AlNi₂P (P2₁/c, #14) by DFT-PBEsol → atomic volume 12.1 Å^3/atom
Tc₃Sm₂Si₄ (P1̄, #2) by DFT (r2SCAN) → atomic volume 16.6 Å^3/atom
orthorhombic samarium cobaltite by DFT (r2SCAN) → atomic volume 10.6 Å^3/atom; vs measured: volume 10.59 Å³/atom (diffraction)
ErLi₂NaI₆ (C2, #5) by r2SCAN+rVV10 → atomic volume 34.4 Å^3/atom